GaBP$_2$ (space group R3m) by PBE+SOC -> mean electron effective mass 0.32 electron masses
ordered Mo$_{0.25}$W$_{0.75}$GeSi (space group I4mm) by PBEsol -> volume 14.1 Å³ per atom
Cd$_6$Te$_5$Se (10-10) surface (space group P31m), 6.9 Å thick film by PBE -> surface energy 0.19 J/m²
YSc$_5$In$_2$N$_8$ (space group R3m), neutral vacancy on the indium sublattice (site 2 of 2), vs. pure elements, 48 atoms/cell by PET-OMat-S+D3(BJ) (machine-learned potential) -> formation energy 4.77 eV
TiVSi$_4$ (0 1 0) surface (space group Amm2), 5.2 Å thick film by PBE -> surface energy 1.89 J/m²
Ge$_2$SbGaTe$_5$ (space group P3m1), arsenic incorporated on the tellurium sublattice (next to 3 Ga), doped with 20% arsenic by LDA -> density of states within about 0.4 eV of the Fermi level 0.376 states/eV per atom
ordered Cd$_{0.5}$Hg$_{0.5}$S$_{0.5}$Se$_{0.5}$ (space group R3m), neutral sulfur-on-selenium antisite, calculated in a cell of 28 atoms by r2SCAN -> mean outward shift of the defect site's first shell of neighbours -0.086 Å, largest shift of a host atom 0.088 Å
Cs$_4$ZnCl$_6$ (space group Im-3m), sulfur incorporated on the chlorine sublattice, 1 out of 18 by PBEsol -> lattice constant a 9.616 Å, mean distance from the doped site to its nearest neighbour 2.292 Å, change in volume per atom 0.334 %
hexagonal Ni$_3$Sn by LDA -> formation energy -0.15 eV per atom [experimental value: formation enthalpy = -24.6 kcal/mol, or -0.267 eV/atom (MgCd3 type, 298 K)]
Fe$_2$Ni (0001) surface (space group P-3m1), 7.2 Å thick film by PBEsol -> surface energy 2.58 J/m²
MoNi (1 1 0) surface (space group P4/mmm), 11.1 Å thick film by PBEsol -> surface energy 2.82 J/m²
BaZrO3 (space group I4/mcm) by PBEsol -> volume 14.6 Å³ per atom [experimental value: BaZrO3 (Pm-3m): volume = 14.73 Å³/atom (diffraction)]
Lu2VAsS8 (space group #119) by PBEsol -> formation energy -0.97 eV per atom
Fe$_2$CoCu (1 1 0) surface (space group Pmmm), 4.0 Å thick film by LDA (remark: doubtful) -> density of states within about 0.2 eV of the Fermi level 1.150 states/eV per atom, spin polarisation near the Fermi level -52.78 %
Cs$_4$Ga$_3$BSe$_{12}$ (space group P1) by PBE -> calculated band gap 1.61 eV
Y$_2$SeTe$_2$ (space group Amm2) by PET-OMat-S (machine-learned potential) -> shear modulus (Hill average) 13.74 GPa, Young's modulus (Hill average) 37.34 GPa, Poisson's ratio (Hill average) 0.358, longitudinal speed of sound in a polycrystal 3.640 km/s, transverse speed of sound in a polycrystal 1.710 km/s, elastic Debye temperature 173.2 K
CaSrF4 (space group R-3m), (11-20) surface, 5.9 Å film by RPBE+D3 -> electron affinity 1.06 eV
CdSe (11-20) surface (space group P6$_3$/mmc), 4.1 Å thick film by PET-OMat-S (machine-learned potential) -> surface energy 0.04 J/m²
HfGeO4 (space group Cmmm), (100) surface, 9.8 Å film by optB86b-vdW -> calculated smallest direct gap 0.582 eV
Te5Se3 (space group I4/mmm) by PBEsol -> density of states within about 0.4 eV of the Fermi level 0.586 states/eV per atom, highest zone-centre vibration of the computed cell 154.7 cm⁻¹
Sn$_3$SSe$_5$ (space group Cm), two-dimensional (2D) nanosheet, 1-layer slab by MACE-MPA-0+D3(BJ) (machine-learned potential) -> cleavage energy 0.38 J/m²
alpha-cristobalite SiO$_2$ (0 0 1) surface (space group P4$_1$2$_1$2), 8.8 Å thick film by r2SCAN -> ionization potential 8.42 eV [experimental value: SiO2 (amorphous): ionisation energy = 9.4 eV]
AuCuIn$_2$ (10-10) surface (space group P-3m1), 3.6 Å thick film by PBEsol -> mean distance to the nearest neighbour 2.605 Å, distance between the film's outermost nuclei 1.917 Å, shortest distance between two atoms 2.605 Å
CoCuAl$_2$ (space group Cmmm), gold incorporated on the copper sublattice (next to 6 Al and 4 Co), 1 out of 9 by r2SCAN (remark: doubtful) -> density of states within about 0.4 eV of the Fermi level 0.580 states/eV per atom
Sr$_2$CaF$_6$ (11-20) surface (space group P-3m1), 3.9 Å thick film by PBE+D3 -> surface energy 0.72 J/m²
rhombohedral Bi$_2$Se$_3$ by PET-OMat-S+D3(BJ) (machine-learned potential) -> volume 28.4 Å³ per atom [experimental value: volume = 28.38 Å³/atom (diffraction)]
ordered MgS$_{0.8}$Te$_{0.2}$ (1 0 0) surface (space group I-4m2), 6.2 Å thick film by r2SCAN+rVV10 -> calculated smallest direct gap 2.318 eV
CoNiAsI (space group P3m1), two-dimensional (2D) nanosheet, 1-layer slab by LDA -> density of states within about 0.2 eV of the Fermi level 0.857 states/eV per atom
As2S3 (space group C2/m), neutral As vacancy (3-fold site), 30-atom cell, As-rich by PBE+D3 (remark: doubtful: it includes the strain energy of another functional's geometry) -> formation energy 2.14 eV
ordered MoS$_{0.25}$Se$_{1.75}$ (space group Pm), neutral molybdenum self-interstitial, vs. pure elements, 24 atoms/cell by PBEsol (remark: doubtful: it includes the strain energy of another functional's geometry) -> formation energy 2.96 eV
Hf$_2$TiMoSi$_8$ (space group P2) by PBE -> mean distance from Hf to its 10 nearest neighbours 2.767 Å
pyrite-type GeO$_2$, neutral oxygen self-interstitial, O-rich limit, 24-atom supercell by PBE -> formation energy 4.88 eV